formula & space group & case & experimental value & method & WF [eV] \\
\hline
(211) AgPSe surface & No. 62 & - & - & DFT (r2SCAN) & 5.3 \\
(100) Ta3In surface & No. 225 & - & - & DFT (r2SCAN) & 3.9 \\
(110) YFe2GaC surface & No. 63 & - & - & DFT (r2SCAN) & 2.9 \\
(11-20) Zr5CuBi3 surface & No. 193 & - & - & DFT-PBEsol & 4.0 \\
(11-21) MoAlGe surface & No. 153 & - & - & DFT (r2SCAN) & 4.5 \\
(112) Pt3CuZn4 surface & No. 139 & - & - & DFT (r2SCAN) & 4.6 \\
(110) PmAlSi surface & No. 109 & - & - & DFT (r2SCAN) & 3.9 \\
(116) Fe2Co2Al surface & No. 139 & - & - & DFT (r2SCAN) & 4.3 \\
PrZnAl & C2/m & (001) surface & - & DFT (r2SCAN) & 3.0 \\
(103) Nb14S5 surface & No. 62 & - & - & DFT (r2SCAN) & 3.8 \\
(211) B2 HfRu surface & No. 221 & - & - & DFT (r2SCAN) & 3.5 \\
(100) fcc Pd surface & - & - & work function = 5.48 eV ((100) face, from a review of measurements) & DFT (r2SCAN) & 5.0 \\
(120) Y4Ga2O surface & No. 11 & - & - & DFT (r2SCAN) & 3.4 \\
(130) Zr3GaO surface & No. 63 & - & - & r2SCAN+rVV10 & 3.8 \\
(221) Cu5Au3 surface & No. 65 & - & - & RPBE & 4.7 \\
Fe2NiB & I-4 & (310) surface & - & DFT (r2SCAN) & 4.4 \\
Ag3SnTe4 & I-42m & (103) surface & - & r2SCAN+rVV10 & 5.2 \\
Sc5HfN4 & C2/m & (11-2) surface & - & DFT-PBEsol & 2.7 \\
CrCo4 & I4/m & (312) surface & - & DFT (r2SCAN) & 4.2 \\
(201) Zr3TaN2 surface & No. 63 & - & - & DFT (r2SCAN) & 3.1 \\
(110) ScRhSb surface & No. 216 & - & - & DFT (r2SCAN) & 4.0 \\
Pr2Co2Al & Immm & (112) surface & - & DFT (r2SCAN) & 3.2 \\
(101) BaPt2SnBi surface & No. 11 & - & - & r2SCAN+rVV10 & 3.0 \\
(01-12) HfRu3Ga2 surface & No. 164 & - & - & DFT (r2SCAN) & 4.5 \\